[PET-OMAD-S (machine-learned potential)] ordered Si0.5Ge0.5 (P-6m2, No. 187): transverse sound velocity v_t of the polycrystalline aggregate = 3.427 km/s, elastic Debye temperature θ_D = 408.9 K
[rMGGAC] ordered Ga0.4Al0.6N (Imm2, No. 44), at 15 GPa: calculated lowest direct band-gap energy E_dir = 4.203 eV; vs measured: Ga0.4Al0.6N (alloy, P63mc): band gap = 5.0 eV (film, 10 K, band-edge photoluminescence peak)